| Compound | Space group | Case | Functional | Remark | Result | observed |
|---|---|---|---|---|---|---|
| Cu$_{4}$CoNb | F$\bar{4}$3m, cubic | - | BLYP | - | near-Fermi-level density of states (DOS, window half-width ≈ 0.2 eV) 0.414 states/eV per atom | - |
| Ru$_{2}$La$_{3}$Ge$_{3}$ | C2/m, monoclinic | - | r²SCAN+D3(BJ) | - | near-Fermi-level density of states (DOS, window half-width ≈ 0.2 eV) 0.495 states/eV per atom | - |
| orthorhombic ScMn2B6 | Immm, orthorhombic | lattice parameters set to YMn2B6 values | r2SCAN meta-GGA | - | near-Fermi-level density of states (DOS, window half-width ≈ 0.2 eV) 0.331 states/eV per atom; spin polarization P close to the Fermi level -17.04 %; maximum spin magnetic moment on a single atom 1.972 Bohr magnetons | - |
| Al$_{2}$Pt$_{2}$Lu | P4/nmm, tetragonal | uniaxial strain ε = -1% along [110] | SG4 | - | near-Fermi-level density of states (DOS, window half-width ≈ 0.2 eV) 0.446 states/eV per atom; energy difference ΔE with respect to the unstrained lattice 0.904 meV/atom; uniaxial tensile stress (negative in compression) -1.667 GPa | - |
| MnNb$_{2}$Zr | P4/mmm, tetragonal | uniaxial strain ε = +3% along [110] | AM05 | - | near-Fermi-level density of states (DOS, window half-width ≈ 0.2 eV) 0.973 states/eV per atom; average Fermi velocity 3.452 10⁵ m/s | - |
| AlPd$_{3}$ | Pm$\bar{3}$m, cubic | - | DFT-LDA | - | near-Fermi-level density of states (DOS, window half-width ≈ 0.2 eV) 0.825 states/eV per atom; average Fermi velocity 3.455 10⁵ m/s | - |
| NiO | Pm-3m | - | WC | not the ground state | near-Fermi-level density of states (DOS, window half-width ≈ 0.2 eV) 1.352 states/eV per atom; average Fermi velocity 1.958 10⁵ m/s; spin polarization P close to the Fermi level -41.75 %; maximum spin magnetic moment on a single atom 1.354 Bohr magnetons | NiO (rhombohedrally distorted rocksalt, antiferromagnetic, Fm-3m): ordered moment 1.9 μB (for Ni, 7.7 K, neutron powder diffraction) |
| Ni$_{5}$Mn | P$\bar{6}$2m, hexagonal | - | DFT-LDA | - | near-Fermi-level density of states (DOS, window half-width ≈ 0.2 eV) 1.531 states/eV per atom; spin polarization P close to the Fermi level -13.85 %; maximum spin magnetic moment on a single atom 2.643 Bohr magnetons | - |
| NiPt$_{2}$La | P4/mmm, tetragonal | - | r2SCAN meta-GGA | - | near-Fermi-level density of states (DOS, window half-width ≈ 0.2 eV) 0.761 states/eV per atom; average Fermi velocity 3.377 10⁵ m/s; Voigt–Reuss–Hill shear modulus 50.86 GPa; modulus of elasticity (Hill average) 136.3 GPa; elastic stiffness constant C$_{11}$ 193.0 GPa; elastic stiffness constant C$_{12}$ 106.1 GPa | - |
| Tl$_{2}$Pt$_{3}$SeS | R3m, rhombohedral | - | HSE06 hybrid DFT | - | near-Fermi-level density of states (DOS, window half-width ≈ 0.2 eV) 0.428 states/eV per atom | - |
| PtSr$_{2}$I | P2$_{1}$/m, monoclinic | - | DFT (PBEsol) | - | near-Fermi-level density of states (DOS, window half-width ≈ 0.2 eV) 0.417 states/eV per atom | - |
| MgCu2-type Ni$_{2}$Sc | - | at 5 GPa | r²SCAN+rVV10 | - | near-Fermi-level density of states (DOS, window half-width ≈ 0.2 eV) 0.639 states/eV per atom | - |